Computed values

- Sr3BaHF7 in Amm2: PBEsol atomic volume 16.8 A^3/atom
- rock-salt LiCl in Fm-3m, -0.8% uniaxial strain along [001]: PBEsol atomic volume 16.1 A^3/atom [observed: unstrained LiCl (Fm-3m): volume 17.00 Å³/atom (diffraction)]
- GaAlNP in P3m1, -2% uniaxial strain along [11-20]: MACE-MPA-0+D3(BJ) (machine-learned potential) atomic volume 15.2 A^3/atom
- tetragonal Ge2TiSiN4 in I-4: PET-OMAD-S (machine-learned potential) atomic volume 12.9 A^3/atom
- triclinic MgCdHg3ZnTe6 in P1, uniaxially strained by +2.4% along [010]: PET-OMAD-S (machine-learned potential) atomic volume 33.4 A^3/atom
- hexagonal AlVO2Se2 in P-6m2, at a pressure of 6 GPa: PBE+D3(BJ) atomic volume 13.5 A^3/atom
- tetragonal ordered Zn2Sn0.5Si0.5O4 in I-4: rigid-ion Morse (force field) atomic volume 12.4 A^3/atom
- hexagonal LaIr3B2 in P6/mmm: PBEsol atomic volume 13.7 A^3/atom [observed: volume 13.82 Å³/atom (diffraction)]
- monoclinic Co3Al4 in C2/m: MEAM (force field) (remark: doubtful: it relaxed to a cell whose proportions differ from the given one's by over 8%) atomic volume 13.9 A^3/atom
- L12 Ni3Ge: optB88-vdW atomic volume 11.4 A^3/atom
- orthorhombic Ca3NAs in Pnma: PBEsol atomic volume 20.9 A^3/atom [observed: volume 21.54 Å³/atom (diffraction)]
- Nb2O5 in Pmmn, +1.2% biaxial strain in the (001) plane: SevenNet-l3i5 (machine-learned potential) atomic volume 14.9 A^3/atom [observed: unstrained Nb2O5 (C2/c): volume 11.91 Å³/atom (diffraction)]
- Zn2SnGeO6 in C2/m, +1% uniaxial strain along [001]: PBEsol atomic volume 11.5 A^3/atom
- cubic CoAg2 in Fm-3m: EAM (force field) atomic volume 17.7 A^3/atom
- MnFeCoPd in Amm2, -3% biaxial strain in the (001) plane: PBE atomic volume 12.8 A^3/atom
- tetragonal Hg2SnSe4 in I-4, (001) in-plane biaxial strain of -1%: MACE-MPA-0+D3(BJ) (machine-learned potential) atomic volume 28.0 A^3/atom [observed: unstrained Hg2SnSe4 (I-4): volume 27.55 Å³/atom (diffraction)]